hexagonal-diamond Ge (P63/mmc) | GGA-PBEsol | mass per unit volume 5.251 g/cc | average nearest-neighbor distance 2.458 Å | unit-cell parameter a 4.007 Å | lattice parameter c 6.606 Å | ⟨d⟩ from the Ge site to its 4 NNs 2.462 Å; vs observed: Ge (Fd-3m): density = 5.33 g/cm³ (300 K, intrinsic); Ge (P63/mmc): a = 3.986, c = 6.577 Å (nanostructure, synchrotron X-ray diffraction)
hexagonal NbMoN2 (P-6m2, hexagonal) | r²SCAN | D(E) averaged from about 0.2 eV below to about 0.2 eV above EF 0.457 states/eV per atom | mean Fermi speed 4.001 10⁵ m/s
trigonal InAlPBi (P3m1, trigonal), using the InAlPSb cell parameters | GGA-PBE | average nearest-neighbor distance 2.573 Å | ⟨d⟩ from the Bi site to its 4 NNs 2.787 Å
tetragonal ordered PbZr0.5Ti0.5O2S (I4mm, tetragonal) | DFT-LDA | lowest zone-centre optic mode frequency (negative when imaginary) 68.69 cm-1 | average electronic part of the relative permittivity 8.213
CdZnV2O7 (C2) | DFT-LDA (remark: doubtful) | unit-cell parameter a 6.638 Å | unit-cell parameter b 8.530 Å | lattice parameter c 4.881 Å | average nearest-neighbor distance 1.758 Å
MoSnS4, 2D sheet, using the VSnS4 cell parameters | HSE03 | calculated VBM–CBM gap 0.00 eV
thortveitite-type indium disilicate, +1.5% isotropic strain within the (100) plane | GGA-PBE | effective mass of electrons 0.34 m₀
rhombohedral Si3C (R3m, rhombohedral), uniaxial [1-100] strain of -1.5% | Tersoff (force field) | ΔE vs. the undeformed cell 1.568 meV per atom | longitudinal stress in uniaxial tension (+) or compression (−) -2.326 GPa
orthorhombic Sr2InVS6 (Pmm2, orthorhombic) | r²SCAN | E_f -1.37 eV per atom
WV2MoO10 (P-4), -1% uniaxial strain along [100] | GGA-PBEsol | volume 13.3 Å³ per atom
tetragonal Ir2Cu (I4/mcm, tetragonal), -2% isotropic strain within the (001) plane | GGA-PBEsol | volume 13.2 Å³ per atom
orthorhombic PbSi2CGe2 (Imm2, orthorhombic) | GGA-PBE | volume 22.2 Å³ per atom
bismuth telluride, 2D sheet, -1% in-plane biaxial strain | PBE+D3(BJ) | calculated VBM–CBM gap 1.17 eV
tetragonal MoPt (P4/mmm, tetragonal), using the CoPt cell parameters | r²SCAN | calculated VBM–CBM gap 0.00 eV
tetragonal Ba3SnS5 (I4/mcm, tetragonal), +2% isotropic strain within the (001) plane | GGA-PBEsol | effective mass of electrons 0.67 m₀
tetragonal ordered CaSn0.5Ge0.5F4 (P4mm, tetragonal), 1 GPa | HSE | calculated VBM–CBM gap 4.72 eV
rhombohedral cesium lead chloride (R3m, rhombohedral), +0.5% isotropic strain within the (0001) plane | SevenNet-l3i5 (machine-learned potential) | volume 37.9 Å³ per atom; vs observed: unstrained CsPbCl3 (Pm-3m): volume = 35.22 Å³/atom (diffraction)
orthorhombic CoNi2Si6 (Immm, orthorhombic), -1.6% isotropic strain within the (001) plane | DFT-LDA | D(E) averaged from about 0.2 eV below to about 0.2 eV above EF 0.139 states/eV per atom | ΔE vs. the undeformed cell 7.331 meV per atom | average in-plane normal stress (+ tensile, − compressive) -5.848 GPa
AlSe, sheet, +1.5% uniaxial strain along a shortest lattice vector | GGA-PBEsol | effective mass of electrons 0.32 m₀
orthorhombic BaMgTi2O6 (Pmm2, orthorhombic) | BLYP (remark: doubtful: it includes the strain energy of another functional's geometry) | E_f -3.17 eV per atom
WCrO6 (P4/mmm) | MACE-MPA-0 (machine-learned potential) | Voigt–Reuss–Hill shear modulus 86.87 GPa | modulus of elasticity (Hill average) 215.0 GPa | c11 420.3 GPa | c12 28.54 GPa | c13 6.41 GPa | c33 318.5 GPa
α-boron suboxide, uniaxial [1-100] strain of -0.8% | PET-MAD-S 1.6+D3(BJ) (machine-learned potential) | ΔE vs. the undeformed cell 0.669 meV per atom | longitudinal stress in uniaxial tension (+) or compression (−) -3.946 GPa
In2AlP3 (P3m1) | MACE-MPA-0 (machine-learned potential) | E_f -0.34 eV per atom
double perovskite barium yttrium tantalate (Fm-3m, cubic), uniaxial [110] strain of +1% | GGA-PBE | lowest zone-centre optic mode frequency (negative when imaginary) -86.35 cm-1 | average electronic part of the relative permittivity 4.606 | static refractive index n(0) averaged over directions 2.146
marcasite FeS2 (Pnnm), +1.5% biaxial strain in the (001) plane | DFT-LDA | harmonic mean of the directional hole effective masses 0.742 m₀ | ΔE vs. the undeformed cell 6.511 meV per atom | average in-plane normal stress (+ tensile, − compressive) 5.697 GPa
LaLuO3 (C2/m) | HSE06@PBE | calculated VBM–CBM gap 5.73 eV; vs observed: LaLuO3 (perovskite, Pnma): optical gap = 5.6 eV
Zn2SnSe2Te (P3m1), at 1.5 GPa | HSE06@PBE | calculated smallest valence-to-conduction band gap at the same k-point 0.791 eV
Ge2PBr, sheet, -2.4% biaxial strain in its plane | GGA-PBEsol | ionisation energy 5.38 eV
tetragonal PtRh3CuAl3 (P4mm, tetragonal) | PET-OMat-S (machine-learned potential) | volume 13.6 Å³ per atom
rhombohedral MnNiTi2O6 (R3, rhombohedral), strained +3.38% in shear between [11-20] and [0001] | mBJ | magnetization M 0.30 μ_B/atom
monoclinic Al3As2Sb (Cm, monoclinic), +2% isotropic strain within the (001) plane | r²SCAN | effective mass of electrons 0.36 m₀
YTiAl2O6 (I-42m) | rVV10+U | effective mass of electrons 1.48 m₀